First-principles data

Bi<sub>2</sub>LaO<sub>4</sub>Cl (P4/mmm)
functional: r2SCAN
volume: 17.9 Å³ per atom

Au2SiSe3 (Cmc21)
functional: SCAN+rVV10
hole mass (harmonic mean over directions): 0.621 m_e

Hf8Fe3Ni (P422)
functional: PBEsol
density of states within about 0.4 eV of the Fermi level: 1.009 states/eV per atom
shear modulus (Hill average): 38.44 GPa
Young's modulus (Hill average): 105.9 GPa
elastic constant C11: 199.5 GPa
elastic constant C12: 166.8 GPa
elastic constant C13: 85.29 GPa

B6Sb5P (P31m)
functional: HSE06
remark: doubtful: it includes the strain energy of another functional's geometry
energy of mixing from BP and BSb in the P63mc structure: 37.41 meV/atom

Hf<sub>3</sub>BN<sub>2</sub> (Immm), -1.5% (001) biaxial strain
functional: r2SCAN
remark: without LO-TO splitting
highest zone-center phonon: 689 cm⁻¹

AgScTe<sub>2</sub> (P-42<sub>1</sub>m)
functional: HSE06
lattice constant a: 6.922 Å
lattice constant c: 4.473 Å
density: 6.324 g/cm³
mean distance to the nearest neighbour: 2.844 Å

paraelectric Al<sub>2</sub>BaO<sub>4</sub>
functional: B1WC
volume: 14.6 Å³ per atom
experiment: volume 14.88 Å³/atom (diffraction)

CaLi<sub>4</sub>Sb<sub>2</sub> (R-3m)
functional: HSE06
computed smallest direct gap: 2.192 eV
hole mass (harmonic mean over directions): 0.276 m_e

RhIr<sub>2</sub> (Immm)
functional: PBEsol
volume: 13.8 Å³ per atom

TaVPt6 (Cmmm), +1.6% biaxial strain in the (001) plane
functional: r2SCAN+D3(BJ)
magnetic moment: 0.16 μB per atom

Ti<sub>2</sub>HfSiC<sub>4</sub> (P3m1), +1.6% (0001) biaxial strain
functional: r2SCAN
remark: doubtful
mean electronic relative permittivity: 14.09
long-wavelength refractive index (mean over directions): 3.753

Ti<sub>2</sub>Si (P-62m)
functional: PET-OMat-S (machine-learned potential)
formation energy: -0.67 eV per atom

In<sub>2</sub>ScYN<sub>4</sub> (P4mm), +1% (001) biaxial strain
functional: HSE06
computed band gap: 1.56 eV

K2TiTeO6 (Fm-3m), on the lattice of K2HfTeO6
functional: HSE06
computed band gap: 2.32 eV

CaFe2O4-type In<sub>2</sub>SrO<sub>4</sub>
functional: PBEsol
volume: 13.2 Å³ per atom
experiment: volume 13.10 Å³/atom (diffraction)

HfK<sub>2</sub>H<sub>6</sub> (P-62m), +1% (0001) biaxial strain
functional: PET-MAD-S 1.6 (machine-learned potential)
energy relative to the unstrained cell: 0.711 meV/atom
mean in-plane stress, positive in tension: 0.908 GPa

CuO (P42/mmc)
functional: vdW-DF
density of states within about 0.2 eV of the Fermi level: 0.567 states/eV per atom
mean Fermi velocity: 2.871 10⁵ m/s

Al<sub>2</sub>Bi<sub>2</sub>BaO<sub>7</sub> (R32), +1.5% (0001) biaxial strain
functional: HSE06
computed band gap: 4.68 eV

MgZn4SeTe4 (Imm2), -2.4% uniaxial strain along [001]
functional: r2SCAN
remark: without LO-TO splitting
highest zone-center phonon: 304 cm⁻¹

BeH<sub>2</sub> (I-42d)
functional: PBEsol on HSE06 bands + spin-orbit coupling
electron mobility at 300 K (mean over directions): 196.6 cm²/(V s)
electron mobility at 300 K (in the basal plane): 174.7 cm²/(V s)
electron mobility at 300 K (along c): 240.3 cm²/(V s)
electron mobility at 300 K (along the stress): 174.7 cm²/(V s)
electron mobility at 300 K (across the stress, on average): 207.5 cm²/(V s)
hole mobility at 300 K (mean over directions): 78.51 cm²/(V s)

LuLi<sub>2</sub>O<sub>6</sub>Cl (R-3), under an applied pressure of 8 GPa
functional: r2SCAN
volume: 9.3 Å³ per atom

anatase TiO<sub>2</sub>, uniaxially strained by -0.75% along [100]
functional: r2SCAN
lattice constant c: 9.628 Å
density: 3.884 g/cm³
mean distance to the nearest neighbour: 1.927 Å
shortest distance from Ti to its first shell of neighbours: 1.922 Å
longest distance from Ti to its first shell of neighbours: 2.000 Å
mean transverse strain: 0.301 %
experiment: unstrained TiO2 (anatase, I41/amd): a = 3.78, c = 9.52 Å, density 3.9 g/cm³ (theoretical density)

SbNS2F6 (C2/m), at 2 GPa
functional: r2SCAN+rVV10
computed smallest direct gap: 2.610 eV

Lu<sub>2</sub>OSeF<sub>2</sub> (R-3m), -2% (11-20) biaxial strain
functional: r2SCAN
lowest optical phonon at the zone centre (negative if imaginary): 55.23 cm⁻¹
mean electronic relative permittivity: 4.637
long-wavelength refractive index (mean over directions): 2.153